Calculated properties

| formula | space group | case | measured | functional | result |
|---|---|---|---|---|---|
| ZrTaTi2Ge2Si6 | C2 | - | - | r2SCAN | calculated density 6.212 g/cc; average distance from each atom to its closest neighbor 2.574 Å; lattice parameter a 8.716 Å; lattice parameter b 8.484 Å; unit cell dimension c 4.929 Å; ∠(a, c) of the conventional cell 90.09 ° |
| KDyS2 | R-3m | - | a = 4.032 Å (single crystal, single-crystal X-ray diffraction) | PBE | calculated density 4.191 g/cc; average distance from each atom to its closest neighbor 2.885 Å; lattice parameter a 4.063 Å; unit cell dimension c 22.10 Å; average of the 6 shortest interatomic distances from the K site 3.217 Å |
| Hf2ZrSnO8 | C2/m | - | - | PBEsol | calculated density 8.952 g/cc; average distance from each atom to its closest neighbor 2.169 Å; lattice parameter a 11.94 Å; lattice parameter b 3.543 Å; unit cell dimension c 6.191 Å; ∠(a, c) of the conventional cell 100.3 ° |
| Bi4OSe4Te | Cm | - | - | PBE+D3(BJ) | calculated density 7.621 g/cc; average distance from each atom to its closest neighbor 2.739 Å; lattice parameter a 19.89 Å; lattice parameter b 4.076 Å; unit cell dimension c 7.022 Å; ∠(a, c) of the conventional cell 97.47 ° |
| Ru2CoIrSi8 | R-3m | - | - | PBE | calculated density 6.395 g/cc; average distance from each atom to its closest neighbor 2.398 Å; lattice parameter a 3.856 Å; unit cell dimension c 41.01 Å; average of the 8 shortest interatomic distances from the Ir site 2.478 Å |
| CSiO4 | Imm2 | - | - | r2SCAN | calculated density 2.340 g/cc; average distance from each atom to its closest neighbor 1.428 Å; lattice parameter a 4.814 Å; lattice parameter b 7.538 Å; unit cell dimension c 8.143 Å; average of the 4 shortest interatomic distances from the C site 1.374 Å |
| Pt3Cu3Al2 | R-3m | - | - | PBEsol | calculated density 12.89 g/cc; average distance from each atom to its closest neighbor 2.528 Å; lattice parameter a 4.154 Å; unit cell dimension c 21.46 Å; average of the 14 shortest interatomic distances from the Pt site 2.757 Å |
| SnCuO2 | P4/nmm | - | - | rev-vdW-DF2 | calculated density 5.448 g/cc; average distance from each atom to its closest neighbor 2.105 Å; lattice parameter a 3.832 Å; unit cell dimension c 8.892 Å; average of the 4 shortest interatomic distances from the Cu site 1.964 Å |
| ordered Zr0.125Hf0.875Si | Cmmm | - | - | PBEsol | calculated density 9.548 g/cc; average distance from each atom to its closest neighbor 2.719 Å; lattice parameter a 9.193 Å; lattice parameter b 15.30 Å; unit cell dimension c 3.870 Å; average distance from the Hf site to its first coordination shell 2.901 Å |
| ordered BaHf0.5Zr0.5O3 | P4/mmm | - | - | r2SCAN | calculated density 7.255 g/cc; average distance from each atom to its closest neighbor 2.259 Å; lattice parameter a 5.918 Å; unit cell dimension c 4.185 Å; average of the 4 shortest interatomic distances from the Ba site 2.959 Å |
| CuSbTe2 | R-3m | - | - | PBEsol | calculated density 7.438 g/cc; average distance from each atom to its closest neighbor 2.841 Å; lattice parameter a 4.104 Å; unit cell dimension c 20.23 Å; average of the 6 shortest interatomic distances from the Cu site 2.767 Å |
| BaCoFeAs2 | I-4m2 | - | - | PBEsol | calculated density 7.048 g/cc; average distance from each atom to its closest neighbor 2.504 Å; lattice parameter a 3.860 Å; unit cell dimension c 12.71 Å; average of the 4 shortest interatomic distances from the Fe site 2.294 Å |
| La2ZnTiO6 | Fm-3m | - | - | PBEsol | calculated density 6.760 g/cc; average distance from each atom to its closest neighbor 2.091 Å; lattice parameter a 7.822 Å; average of the 6 shortest interatomic distances from the Zn site 1.999 Å |
| ScAlCO | P63mc | - | - | PBEsol | calculated density 3.602 g/cc; average distance from each atom to its closest neighbor 1.950 Å; lattice parameter a 3.236 Å; unit cell dimension c 10.16 Å; average of the 6 shortest interatomic distances from the Sc site 2.244 Å |
| Y2Mn2O7 | Fd-3m | [001] axis strained uniaxially by -1.5% | - | PBEsol | calculated density 5.582 g/cc; average distance from each atom to its closest neighbor 1.963 Å; smallest first-neighbour distance of oxygen 1.898 Å; longest O–neighbour distance in the first coordination sphere 2.129 Å; mean strain normal to the load axis 0.439 % |
| Sn5C3Ge2 | Imm2 | - | - | PBE | calculated density 6.142 g/cc; average distance from each atom to its closest neighbor 2.301 Å; lattice parameter a 3.846 Å; lattice parameter b 20.01 Å; unit cell dimension c 5.444 Å; average distance from the Sn site to its first coordination shell 2.261 Å |